Simulation summary

## zinc-blende InSb (F-43m), +1.6% biaxial strain in the (110) plane
r2SCAN results
D_calc: 5.452 g/cc
mean distance to the closest neighbouring atom: 2.852 Å
shortest Sb–X distance (X in the first shell): 2.852 Å
longest Sb–neighbour distance in the first coordination sphere: 2.870 Å
perpendicular strain ε⊥ along the (110) normal: -1.032 %
expt.: unstrained InSb (zincblende, F-43m): density = 5.74 g/cm³ (solid at the melting point)

## Ag2B2S3Se (C2), C2 order with 54% unlike pairs
r2SCAN results
remark: doubtful: a label or description may not fit the structure that was computed
energy difference ΔE with respect to the C2 arrangement having 46% dissimilar-atom pairs: 0.007 meV/atom

## HfNAt (No. 59)
r2SCAN+SOC results
calculated band-gap energy: 0.99 eV

## Cu2KPO4 (No. 121)
PBEsol results
cell volume per atom: 11.9 A^3/atom

## ZnCo2Gd3 (No. 123), using the Lu3Co2Zn cell parameters
r2SCAN results
density of states N(E) averaged over approximately EF ± 0.2 eV: 0.614 states/eV per atom
spin polarisation in the vicinity of the Fermi level: 3.31 %
Voigt–Reuss–Hill shear modulus: 43.94 GPa
Hill Young's modulus EH: 114.9 GPa
C11: 154.6 GPa
C12: 57.95 GPa

## Co6FePt (No. 65)
HSE03 results
calculated band-gap energy: 0.00 eV

## MoSrO3 (No. 74), +1.6% equibiaxial strain in (001)
HSE06 results
cell volume per atom: 12.5 A^3/atom

## Al4InRhSc (No. 123)
r2SCAN results
D_calc: 4.951 g/cc
mean distance to the closest neighbouring atom: 2.649 Å
unit-cell parameter a: 4.268 Å
unit cell dimension c: 6.822 Å
average nearest-neighbor distance at the 12-coordinate In site: 2.991 Å

## Nb3WS7Te (No. 6)
r2SCAN+rVV10 results
cell volume per atom: 20.3 A^3/atom

## Mn2N (P-31m), spins parallel
PBEsol+SOC results
net spin moment: 1.18 Bohr magnetons per atom

## C5H5ClIAs (No. 11)
HSE06+D3(BJ) results
cell volume per atom: 16.4 A^3/atom

## CaH2S2 (No. 164)
rVV10 results
cell volume per atom: 19.1 A^3/atom

## LuPo (Fm-3m)
OFR2 results
cell volume per atom: 29.0 A^3/atom
expt.: volume = 29.20 Å³/atom (diffraction)

## K3AsP2 (No. 15)
DD-RSH-CAM results
calculated band-gap energy: 1.53 eV

## W13Ta3 (No. 38), +2% axial strain in the [010] direction
PBEsol results
cell volume per atom: 16.1 A^3/atom

## cubic perovskite MnKCl3, -3% equibiaxial strain in (111)
r2SCAN+rVV10 results
highest spin magnetic moment among all atomic sites: 4.428 μB
strain energy: 9.818 meV/atom
mean in-plane stress σ∥ (positive = tensile): -2.225 GPa
expt.: unstrained MnKCl3 (β, Pnma): ordered moment = 3.78 μB (for Mn, spiral magnetic structure)